Simulation summary

compound, symmetry, theory, result, observed
CsICl2 (caesium dichloroiodide), "R-3m, rhombohedral", DFT-HSE06, computed smallest direct gap 3.63 eV, -
TaTiSr2O6, "P-1, triclinic", r²SCAN+U, computed smallest direct gap 0.80 eV, -
Sr2LuPaO6, P21/c, DFT-HSE06, computed smallest direct gap 5.45 eV, -
CsNaZnO2, C2/c, DFT-HSE06, computed smallest direct gap 3.80 eV, -
Mn2K3F9, "R3m, rhombohedral", r²SCAN+U, computed smallest direct gap 0.66 eV, -
BiTeCl (bismuth telluride chloride), "P6_3mc, hexagonal", DFT-HSE06, computed smallest direct gap 1.84 eV; bandgap calculated with spin–orbit coupling (SOC) 0.81 eV, "band gap 0.7 eV (polar hexagonal layered, optical spectroscopy)"
BaSiOTeSe, "Pna2_1, orthorhombic", HSE06+D3, computed smallest direct gap 2.89 eV; D_calc 5.13 g/cm^3; E_compound − E_competing phases 40 meV per atom, -
CrS (chromium monosulfide), "P4_2/mmc, tetragonal", DFT-r2SCAN, computed smallest direct gap 1.48 eV, -
RbB2O3F, "P321, trigonal", DFT-r2SCAN, computed smallest direct gap 5.82 eV, -
AlBeNa3Si2O8, "P2_12_12, orthorhombic", DFT-r2SCAN, computed smallest direct gap 5.08 eV, -
AgTaF6 (silver hexafluorotantalate), "R-3, rhombohedral", r²SCAN+U, computed smallest direct gap 4.01 eV, -
Co2O2(SO4)·3H2O, "Cc, monoclinic", DFT-HSE06, computed smallest direct gap 4.00 eV; D_calc 3.25 g/cm^3, -
BrCl3O, "P2_1/m, monoclinic", rev-vdW-DF2, computed smallest direct gap 1.26 eV, -
Ca2NI, P63/mmc, DFT-HSE06, computed smallest direct gap 3.43 eV; D_calc 4.03 g/cm^3; E_compound − E_competing phases -62 meV per atom, -
ReVO6, "Pc, monoclinic", DFT-HSE06, computed smallest direct gap 2.63 eV, -
Ba2EuTaO6, Fm-3m, DFT-r2SCAN, computed smallest direct gap 0.79 eV, -